Simulation summary

Formula & Space group & System & experimental value & Theory & Atomic volume [Å3/atom] \\
\hline
B$_2$CS & R3m & -2.4% biaxial strain in the (11-20) plane & - & PET-MAD-S 1.6 (machine-learned potential) & 8.7 \\
Pt$_3$Pd$_3$GeSi$_2$ & P$\bar{6}$2m & +3.6% biaxial strain in the (0001) plane & - & PET-OMat-S (machine-learned potential) & 15.3 \\
Zr$_2$VRu$_3$Si$_3$ & Amm2 & - & - & SevenNet-0 (machine-learned potential) & 15.3 \\
Ba$_3$V$_2$O$_7$ & I4/mmm & - & - & PBE+U & 14.5 \\
ordered GaP$_{0.5}$As$_{0.5}$ & P3m1 & +1.5% biaxial strain in the (0001) plane & - & PET-OMAD-S (machine-learned potential) & 21.9 \\
Sn & Pm-3m & - & Sn (I41/amd): volume 27.06 Å³/atom (298 K, diffraction) & PBE & 30.0 \\
cubic K$_2$SnBr$_6$ & - & +1.5% biaxial strain in the (001) plane & - & PBEsol & 32.7 \\
ordered Sn$_{0.4375}$Si$_{0.5625}$ & R3m & -4.5% biaxial strain in the (0001) plane & - & GFN1-xTB (tight binding) & 25.1 \\
ordered W$_{0.5}$Mo$_{0.5}$STe & P$\bar{6}$m2 & +3% biaxial strain in the (0001) plane & - & PET-OMat-S+D3(BJ) (machine-learned potential) & 21.4 \\
B$_4$NPAs$_2$ & Pmm2 & at 1.5 GPa & - & GFN1-xTB (tight binding) & 13.8 \\
ZrTiSe4 & P-4m2 & at 3 GPa & ZrTiSe4 (P2/m) at ambient pressure: volume 23.13 Å³/atom (diffraction) & PET-MAD-S 1.6 (machine-learned potential) & 22.4 \\
rocksalt ZnO & Fm$\bar{3}$m & - & ZnO (P63mc): volume 11.90 Å³/atom (293 K, diffraction) & PBE+D3(BJ) & 9.9 \\
In$_2$S$_3$ & Cc & - & In2S3 (R-3c): volume 21.83 Å³/atom (diffraction) & PBE+D3(BJ) & 25.2 \\
TiNbAlC & P-3m1 & -0.75% biaxial strain in the (0001) plane & - & PET-MAD-S 1.6 (machine-learned potential) & 14.1 \\
InTaSe$_4$ & P$\bar{6}$m2 & at 0.5 GPa & - & r2SCAN+D3(BJ) & 23.3 \\
Ta$_3$SbS$_{10}$ & P4mm & - & - & PBE & 38.7 \\